Simulation summary

paraelectric SbSI [#62]
functional: SevenNet-l3i5+D3(BJ) (machine-learned potential)
volume per atom: 28.9 Å³/atom
experiment: volume 29.49 Å³/atom (diffraction)

HfTi3O8 [Cmmm], -1% uniaxial strain along [100]
functional: GGA-PBE
cell parameter a: 6.556 Å
b-axis lattice constant: 6.660 Å
unit-cell parameter c: 6.101 Å
density: 5.612 g/cm^3
mean nearest-neighbour (NN) spacing: 1.976 Å
shortest Ti–neighbor distance in the first coordination shell: 1.950 Å

Zn2CdO3 [#156], -1% biaxial strain in the (0001) plane
functional: GGA-PBE
strain energy: 1.492 meV atom⁻¹
mean in-plane stress (negative in compression): -1.627 GPa

Pt3PdSiGe3 [#6], +0.8% biaxial strain in the (010) plane
functional: SevenNet-l3i5 (machine-learned potential)
volume per atom: 16.5 Å³/atom

AlIn2Sb3 [#44]
functional: GGA-PBEsol
computed smallest direct gap: 0.198 eV

NiCu3O4 [#31]
functional: r²SCAN
net spin moment: 0.29 μB/atom

w-AlN, -1.5% biaxial strain in the (0001) plane
functional: PET-OMAD-S+D3(BJ) (machine-learned potential)
volume per atom: 10.1 Å³/atom
experiment: unstrained AlN (P63mc): volume 10.43 Å³/atom (diffraction)

rock-salt ZrN, -0.8% uniaxial strain along [110]
functional: rev-vdW-DF2
lowest q = 0 optical phonon frequency ν_opt (minus sign if imaginary): 490.9 cm⁻¹